Calculated properties

Formula; Symmetry; Case; Functional; Cell volume per atom [A^3/atom]; experiment
Ca2SnBr6; P-3m1; -; r²SCAN+rVV10; 33; -
Al(OH)3 (aluminium hydroxide); C2/m; non-spin-polarized; r²SCAN+U+rVV10; 7; Al(OH)3 (P21/c): volume = 7.54 Å³/atom (diffraction)
NaEuGaS3; C2/m; -; r2SCAN meta-GGA; 24; -
V2TcSi; P4_2/mmc; -; r2SCAN meta-GGA; 13; -
MoI3; Pmmn; -; r²SCAN+D4; 37; -
BaAg2As2; I4/mmm; -; HSE06 hybrid DFT; 24; volume = 23.02 Å³/atom (295 K, diffraction)
Fe2V2O5(PO4)2; C2; -; r²SCAN+U; 21; -
Na2CaMgF6; R3; -; r²SCAN0; 13; -
CeMg8Zn; C2/m; -; r2SCAN meta-GGA; 22; -
AgVF6; R-3; -; r2SCAN meta-GGA; 14; -
chalcopyrite silver aluminium sulfide; I-42d; -; DFT (PBE); 22; volume = 20.80 Å³/atom (diffraction)
Ti6Os2Be; I4/mmm; -; r²SCAN+rVV10; 15; -